Simulation summary

Mg5SSeTe3 in No. 160, uniaxial strain ε = +1.2% along [1-100]; DFT-PBEsol; V/N: 29.6 Å³/atom
RhTeCl in C2/m; rev-vdW-DF2; V/N: 23.0 Å³/atom
HfZr$_{3}$Ti$_{3}$Mg in P3m1; SOGGA; V/N: 19.9 Å³/atom
Sr2Zn2InGa5 in C2; DFT-PBEsol; V/N: 20.9 Å³/atom
hexagonal Lu$_{2}$O$_{3}$; DFT-r2SCAN; V/N: 12.8 Å³/atom [observed: Lu2O3 (I213): volume = 13.94 Å³/atom (diffraction)]
Ni$_{2}$CuIn$_{4}$ in R$\bar{3}$m; DFT-PBEsol; V/N: 18.4 Å³/atom
Mn3NbZn8 in P3m1; DFT-PBEsol; V/N: 13.6 Å³/atom
La$_{2}$Au$_{4}$Zn$_{2}$AlGa in C222; MACE-MPA-0 (machine-learned potential); V/N: 21.4 Å³/atom
2H-WTe$_{2}$, under 4 GPa pressure; r2SCAN+rVV10; V/N: 23.8 Å³/atom
purple gold (AuAl$_{2}$), (111) plane strained biaxially by -1%; DFT (LDA); V/N: 17.5 Å³/atom [observed: unstrained AuAl2 (Fm-3m): volume = 18.00 Å³/atom (diffraction)]
URhIn in P$\bar{6}$2m; N12; V/N: 20.6 Å³/atom
Sc$_{6}$WO$_{12}$ in R$\bar{3}$, (0001) plane strained biaxially by -1.2%; DFT-r2SCAN; V/N: 11.3 Å³/atom [observed: unstrained Sc6WO12 (R-3): volume = 11.66 Å³/atom (diffraction)]